Simulation summary

| crystal | space group | case | functional | remark | result | expt. |
|---|---|---|---|---|---|---|
| LiZn2Tl | I4/mmm | - | r²SCAN | - | density of states within about 0.2 eV of the Fermi energy 0.304 states/eV per atom; average Fermi velocity 11.58 10⁵ m/s | - |
| iron cobalt nickel boride Fe$_2$CoNiB$_4$ | No. 6 | - | PBE | - | total magnetic moment per atom 0.16 Bohr magnetons per atom | - |
| Ba2H6CoO6 | P21/c | +1.2% biaxial strain in the (010) plane | PBE | - | largest atomic spin magnetic moment 2.440 Bohr magnetons; E$_{strain}$ 0.606 meV atom⁻¹; mean in-plane stress (negative in compression) 0.712 GPa | - |
| Mg$_2$TiGeO$_6$ | No. 146 | +0.5% biaxial strain in the (0001) plane | PBE | - | computed E$_g$ (direct) 3.183 eV | - |
| TiZn | R-3m | - | PW91 | - | average volume per atom 15.9 Å³/atom | - |
| NbTa2Al6 | C222 | - | r²SCAN | - | density of states within about 0.2 eV of the Fermi energy 0.636 states/eV per atom | - |
| Mn-Fe-Co compound MnFeCo$_2$ | No. 10 | +2.4% biaxial strain in the (010) plane | r²SCAN | - | density of states within about 0.2 eV of the Fermi energy 0.452 states/eV per atom; average Fermi velocity 4.972 10⁵ m/s; degree of spin polarisation around E$_F$ -42.20 %; largest atomic spin magnetic moment 3.409 Bohr magnetons | - |
| beta-Ga2O3 | C2/m | +1% uniaxial strain along [010] | HSE06@PBE | - | computed energy gap 3.61 eV | unstrained Ga2O3 (β, C2/m): band gap 5.0 eV |
| ordered Cd$_{0.5}$Hg$_{0.5}$Te | No. 156 | - | PBEsol | - | unit cell dimension a 4.599 Å; cell length c 22.63 Å; D$_{calc}$ 6.827 g cm⁻³; ⟨d$_{NN}$⟩ 2.819 Å | - |
| niobium titanium silicide NbTiSi$_4$ | No. 12 | -0.75% biaxial strain in the (001) plane | LDA | - | average volume per atom 14.0 Å³/atom | - |
| Ca-Ta-Fe compound CaTaFe$_4$ | No. 216 | +1% biaxial strain in the (001) plane | PBEsol | - | total magnetic moment per atom 0.97 Bohr magnetons per atom | - |
| 2H-CuInO2 | P63/mmc | +2.4% biaxial strain in the (0001) plane | PBE | - | lowest optical phonon frequency at Γ (imaginary shown as negative) 36.73 1/cm | - |
| HgGeS2 | - | sheet, on the lattice of HgGeSe2 | PBEsol | doubtful | CBM depth below vacuum 5.43 eV | - |
| ScAl2N3 | Cm | - | B3LYP | - | computed energy gap 5.32 eV | - |
| ordered In$_{0.5}$Ga$_{0.5}$P$_{0.5}$As$_{0.5}$ | No. 115 | +1.5% biaxial strain in the (001) plane | PBE0@PBE | - | computed E$_g$ (direct) 1.738 eV | - |
| ordered Ge$_{0.25}$Si$_{0.75}$ | No. 160 | -2.4% biaxial strain in the (0001) plane | SCAN | - | computed energy gap 0.47 eV | - |
| rock-salt TaC | Fm-3m | +2.25% biaxial strain in the (110) plane, other dimensions held | PBEsol | - | ⟨d$_{NN}$⟩ 2.245 Å; distance from tantalum to the closest atom in its first coordination shell 2.245 Å; largest Ta–ligand distance in the first coordination shell 2.270 Å | - |
| NbBSi2 | R3m | - | PBEsol | - | average volume per atom 13.6 Å³/atom | - |
| ordered In$_{0.5}$Ga$_{0.25}$Al$_{0.25}$P | No. 160 | at 3 GPa | r²SCAN | - | unit cell dimension a 3.968 Å; cell length c 39.02 Å; D$_{calc}$ 4.216 g cm⁻³; ⟨d$_{NN}$⟩ 2.396 Å; distance from aluminum to the closest atom in its first coordination shell 2.342 Å; largest Al–ligand distance in the first coordination shell 2.395 Å | - |
| Ba2HgCdO4 | P4/mmm | - | optB88-vdW | doubtful: it includes the strain energy of another functional's geometry | E$_{form}$ -1.99 eV per atom | - |
| CdZn$_5$S$_3$Se$_3$ | No. 8 | - | Stillinger-Weber (force field) | without LO-TO splitting | highest optical phonon frequency at Γ 443 1/cm | - |
| Ge$_2$HfN$_4$ | No. 6 | - | PBE | doubtful | directional harmonic mean hole mass ⟨1/m$_h$*⟩⁻¹ 2.472 m0 | - |
| CoFeNi | P3m1 | - | PW91 | - | density of states within about 0.2 eV of the Fermi energy 1.244 states/eV per atom; average Fermi velocity 2.449 10⁵ m/s; degree of spin polarisation around E$_F$ -63.21 %; largest atomic spin magnetic moment 2.425 Bohr magnetons | - |
| β-Si$_3$N$_4$ | No. 176 | -1.5% biaxial strain in the (0001) plane | PBE | - | lowest optical phonon frequency at Γ (imaginary shown as negative) 166.0 1/cm; average electronic part of the relative permittivity 4.254 | unstrained Si3N4 (P63/m): electronic permittivity 4 |